Calculated properties

Q: What does DFT-PBEsol give for LaAg2GaS4 [I-4] (remark: without LO-TO splitting)?
A: The top optical phonon is 333 cm⁻¹.

Q: What does MACE-MPA-0 (machine-learned potential) give for Rh₄AgLi [Pmmm] (remark: without LO-TO splitting)?
A: The top optical phonon is 436 cm⁻¹.

Task: estimate the PET-OMat-S (machine-learned potential) result for stannite Cu2MnSnS4 [I-42m] (+1% biaxial strain in the (110) plane) (remark: without LO-TO splitting).
Answer: top optical phonon 312 cm⁻¹

Task: estimate the DFT-PBEsol result for magnesium carbodiimide [R3̄m] ([0001] axis strained uniaxially by +1%) (remark: without LO-TO splitting).
Answer: top optical phonon 2136 cm⁻¹

Task: estimate the PET-OMAD-S (machine-learned potential) result for AuSnAs [P3m1] (remark: without LO-TO splitting).
Answer: top optical phonon 140 cm⁻¹

Q: What does DFT-PBEsol give for Sr₃Sc₄O₉ [R3̄] (remark: without LO-TO splitting)?
A: The top optical phonon is 744 cm⁻¹.

Task: estimate the DFT-PBEsol result for Sr₃LaY₃O₉ [R3] (in the unit cell of Ba₃LaY₃O₉) (remark: without LO-TO splitting).
Answer: top optical phonon 592 cm⁻¹

Q: What does hybrid DFT (HSE06) give for strontium gallate [Pnma] (in the unit cell of SrAl₂O₄) (remark: without LO-TO splitting)?
A: The top optical phonon is 706 cm⁻¹.

Q: What does DFT-PBEsol give for Mn2CoZn [P4mm] (at 2.5 GPa) (remark: doubtful; without LO-TO splitting)?
A: The top optical phonon is 278 cm⁻¹.

Task: estimate the DFT (r2SCAN) result for Sc₄As₃S [Cmmm] (biaxially strained by -2% in the (001) plane) (remark: without LO-TO splitting).
Answer: top optical phonon 301 cm⁻¹

Q: What does PET-OMAD-S (machine-learned potential) give for In₂Al₂AsBi₃ [P3m1] (remark: without LO-TO splitting)?
A: The top optical phonon is 323 cm⁻¹.

In experiments on LiAsF6 (R-3), the highest zone-centre phonon is 712 cm⁻¹ (powder, infrared absorption).
Q: What does DFT-PBEsol give for LiAsF6 [R-3] (remark: without LO-TO splitting)?
A: The top optical phonon is 665 cm⁻¹.

Task: estimate the hybrid DFT (HSE06) result for Ga₅AlN₂Sb₄ [P3m1] (remark: without LO-TO splitting).
Answer: top optical phonon 622 cm⁻¹

Q: What does HSE06+D3(BJ) give for GeSn₂S₆ [R3̄] (remark: without LO-TO splitting)?
A: The top optical phonon is 376 cm⁻¹.

Task: estimate the DFT-PBEsol result for Rb2SCl6 [Fm-3m] (+1% uniaxial strain along [111]) (remark: without LO-TO splitting).
Answer: top optical phonon 352 cm⁻¹

Q: What does DFT (r2SCAN) give for NaInO2 [P63/mmc] (remark: without LO-TO splitting)?
A: The top optical phonon is 532 cm⁻¹.